Calculated properties

[r2SCAN] ZrFeSi2 [Pnma, #62]: V/N = 14.2 A^3/atom
[r2SCAN] Ni6Pt [C2/m, #12]: V/N = 11.4 A^3/atom
[r2SCAN] Ni2CuZn4 [I4/mmm, #139]: V/N = 13.1 A^3/atom
[r2SCAN] CaYbCu2Sb2 [P-3m1, #164]: V/N = 22.9 A^3/atom
[r²SCAN+U] CaMoSiO5 [C2/c, #15]: V/N = 12.2 A^3/atom
[r²SCAN+rVV10] CuNpCl5 [C2/c, #15]: V/N = 28.1 A^3/atom
[r2SCAN] CaGa2Al [Pnma, #62]: V/N = 21.1 A^3/atom
[r²SCAN+U] LiSrVF6 [P-31c]: V/N = 13.6 A^3/atom
[r2SCAN] La3Pt4As2 [C2/m, #12]: V/N = 22.7 A^3/atom
[r2SCAN] Rb2BiMoO4(PO4) [Ibca, #73]: V/N = 17.5 A^3/atom
[r²SCAN+rVV10] Fr2PdP [Amm2]: V/N = 35.6 A^3/atom
[r²SCAN+U] Co3SnO8 [P63mc, #186]: V/N = 10.5 A^3/atom
[r²SCAN+U] EuNpO3 [Pnma]: V/N = 15.7 A^3/atom
[r2SCAN] CaAu2Zn6 [P4/mmm]: V/N = 17.3 A^3/atom
[r²SCAN+rVV10] La8P3Te4S [R-3m, #166]: V/N = 30.2 A^3/atom
[r²SCAN+rVV10] Tl2TiI4Cl2 [C2/m, #12]: V/N = 33.3 A^3/atom
[r2SCAN] YAgS2 [P2/m, #10]: V/N = 23.4 A^3/atom
[r²SCAN+rVV10] Cs2PuI4Cl2 [C2/m, #12]: V/N = 40.8 A^3/atom
[r²SCAN+rVV10] CsAgO [I4/mmm, #139]: V/N = 26.2 A^3/atom [measured: volume = 26.96 Å³/atom (diffraction)]
[r2SCAN] Ba3(UO2)2(As2O7)(AsO4)2 [C2/c, #15]: V/N = 15.8 A^3/atom [measured: volume = 15.69 Å³/atom (293 K, diffraction)]
[r2SCAN] Y3IrB7 [Cmcm, #63]: V/N = 11.7 A^3/atom
[r2SCAN] BaCaPdSi3 [Fmmm, #69]: V/N = 23.4 A^3/atom
[r2SCAN] Y4Mg3Fe [P4/mmm, #123]: V/N = 26.1 A^3/atom
[r2SCAN] PtAuIn4 [P4/mmm]: V/N = 22.7 A^3/atom